Simulation summary

| Formula | Symmetry | System | measured | Method | Remark | Result |
|---|---|---|---|---|---|---|
| TaW3Ag | Cm | - | - | r2SCAN meta-GGA | doubtful: the average over energy may be far from the value at the Fermi level itself, and can even change the other way | D(E) averaged from about 0.2 eV below to about 0.2 eV above E_F 0.618 states/eV per atom |
| MnNiP | P-62m | - | - | DFT (PBEsol) | - | D(E) averaged from about 0.2 eV below to about 0.2 eV above E_F 0.611 states/eV per atom; spin polarisation near the Fermi level -64.48 %; largest single-site spin moment (m_max) 2.263 μ_B |
| LaMnZn₂ | P4/mmm | on the lattice of LaMnAu2 | - | LDA (VWN) | - | D(E) averaged from about 0.2 eV below to about 0.2 eV above E_F 0.859 states/eV per atom; mean carrier speed at the Fermi energy 3.197 10⁵ m/s; spin polarisation near the Fermi level -21.51 %; largest single-site spin moment (m_max) 3.409 μ_B |
| CoNiRuSi₆ | I4mm | - | - | DFT-LDA | - | D(E) averaged from about 0.2 eV below to about 0.2 eV above E_F 0.399 states/eV per atom |
| Hg₂La | P6/mmm | -2% biaxial strain in the (0001) plane | - | DFT (PBEsol) | - | D(E) averaged from about 0.2 eV below to about 0.2 eV above E_F 0.760 states/eV per atom; mean carrier speed at the Fermi energy 5.177 10⁵ m/s; mean in-plane stress σ_∥ (positive = tensile) -2.705 GPa |
| Li2AuSb | F-43m | - | - | DFT (PBE) | - | D(E) averaged from about 0.2 eV below to about 0.2 eV above E_F 0.088 states/eV per atom |
| Ag₂Mg | Cmcm | at 8 GPa | - | PW91 | - | D(E) averaged from about 0.2 eV below to about 0.2 eV above E_F 0.305 states/eV per atom |
| GeSi₃Sn₄ | R3m | - | - | DFT (PBEsol) | - | D(E) averaged from about 0.2 eV below to about 0.2 eV above E_F 0.212 states/eV per atom |
| Nb2Zr2N3 | I4/mmm | +3.6% uniaxial strain along [110], other dimensions held | - | DFT-LDA | - | D(E) averaged from about 0.2 eV below to about 0.2 eV above E_F 0.480 states/eV per atom |
| S₂Se₂TiZr | P-3m1 | - | - | rev-vdW-DF2 | - | D(E) averaged from about 0.2 eV below to about 0.2 eV above E_F 0.167 states/eV per atom |
| millerite (NiS) | R3m | +2% biaxial strain in the (0001) plane | - | RPBE | - | D(E) averaged from about 0.2 eV below to about 0.2 eV above E_F 0.498 states/eV per atom |
| Te₂Zr | - | 2D form | - | PBE+SOC | - | D(E) averaged from about 0.2 eV below to about 0.2 eV above E_F 0.343 states/eV per atom |
| MnS₂ | Pnnm | +1.5% biaxial strain in the (001) plane | - | RPBE | doubtful | D(E) averaged from about 0.2 eV below to about 0.2 eV above E_F 0.282 states/eV per atom |
| Al | I4₁/amd | - | - | DFT-LDA | - | D(E) averaged from about 0.2 eV below to about 0.2 eV above E_F 0.484 states/eV per atom; mean carrier speed at the Fermi energy 14.19 10⁵ m/s |
| CaGa | Cmcm | on the lattice of CaSi | - | DFT (PBE) | - | D(E) averaged from about 0.2 eV below to about 0.2 eV above E_F 0.701 states/eV per atom; ħω_p (directional average) 4.014 eV; orientationally averaged ρλ figure of merit 14.89 10⁻¹⁶ Ω m² |
| B₃N₅Sb₂ | R3m | - | - | r2SCAN meta-GGA | - | D(E) averaged from about 0.2 eV below to about 0.2 eV above E_F 0.292 states/eV per atom |
| CaSn | Cmcm | -2% uniaxial strain along [001] | - | DFT (PBE) | - | D(E) averaged from about 0.2 eV below to about 0.2 eV above E_F 0.485 states/eV per atom; energy difference ΔE with respect to the unstrained lattice 2.600 meV atom⁻¹; uniaxial normal stress (compression negative) -1.317 GPa |
| B₄Mn₃W₃ | Amm2 | +3% uniaxial strain along [001], other dimensions held | - | DFT (PBEsol) | - | D(E) averaged from about 0.2 eV below to about 0.2 eV above E_F 0.564 states/eV per atom; spin polarisation near the Fermi level 14.42 %; largest single-site spin moment (m_max) 1.976 μ_B; energy difference ΔE with respect to the unstrained lattice 13.47 meV atom⁻¹; uniaxial normal stress (compression negative) 13.99 GPa |
| Bi₂GaTl | P4/mmm | at 3 GPa | - | DFT-LDA | doubtful | D(E) averaged from about 0.2 eV below to about 0.2 eV above E_F 0.437 states/eV per atom |
| Co₃Mn | R-3m | -1.5% biaxial strain in the (0001) plane, other dimensions held | unstrained Co0.75Mn0.25 (alloy, Fm-3m): ordered moment 0.6 μB (for Co, average moment) | revPBE | - | D(E) averaged from about 0.2 eV below to about 0.2 eV above E_F 1.152 states/eV per atom; mean carrier speed at the Fermi energy 2.862 10⁵ m/s; spin polarisation near the Fermi level -39.03 %; largest single-site spin moment (m_max) 2.763 μ_B |
| IrNi3Ge2Si2 | Pm | +1% biaxial strain in the (001) plane | - | r2SCAN+rVV10 | - | D(E) averaged from about 0.2 eV below to about 0.2 eV above E_F 0.277 states/eV per atom |
| CoGa₂Re₃V₂ | R3m | - | - | DFT (PBE) | - | D(E) averaged from about 0.2 eV below to about 0.2 eV above E_F 0.625 states/eV per atom |
| LaPb₂Ru₃ | P6/mmm | - | - | vdW-DF2 | - | D(E) averaged from about 0.2 eV below to about 0.2 eV above E_F 1.122 states/eV per atom; spin polarisation near the Fermi level -8.38 %; largest single-site spin moment (m_max) 0.115 μ_B |
| Hf2TiTaSi4 | Pmm2 | - | - | r2SCAN meta-GGA | - | D(E) averaged from about 0.2 eV below to about 0.2 eV above E_F 0.508 states/eV per atom |
| As₂GaIn₂N | P3m1 | - | - | DFT (PBE) | - | D(E) averaged from about 0.2 eV below to about 0.2 eV above E_F 0.170 states/eV per atom |
| MoRu | P-6m2 | - | - | DFT (PBEsol) | - | D(E) averaged from about 0.2 eV below to about 0.2 eV above E_F 0.898 states/eV per atom; mean carrier speed at the Fermi energy 5.084 10⁵ m/s |
| L1₂-ordered AgPt₃ | - | - | - | r2SCAN meta-GGA | - | D(E) averaged from about 0.2 eV below to about 0.2 eV above E_F 0.854 states/eV per atom |
| Al₆RhRu₂ | C2/m | at 15 GPa | - | DFT-LDA | doubtful | D(E) averaged from about 0.2 eV below to about 0.2 eV above E_F 0.309 states/eV per atom |
| BCo | Pnma | -3.6% uniaxial strain along [100] | - | r2SCAN meta-GGA | doubtful | D(E) averaged from about 0.2 eV below to about 0.2 eV above E_F 0.104 states/eV per atom |
| Hf3WC4 | Pm-3m | - | - | DFT-LDA | - | D(E) averaged from about 0.2 eV below to about 0.2 eV above E_F 0.298 states/eV per atom |
| CoNbSe4 | P-6m2 | - | - | r2SCAN+rVV10 | - | D(E) averaged from about 0.2 eV below to about 0.2 eV above E_F 0.738 states/eV per atom |
| Cu₂InIr | R3m | at 2.5 GPa | - | LAK | - | D(E) averaged from about 0.2 eV below to about 0.2 eV above E_F 0.453 states/eV per atom |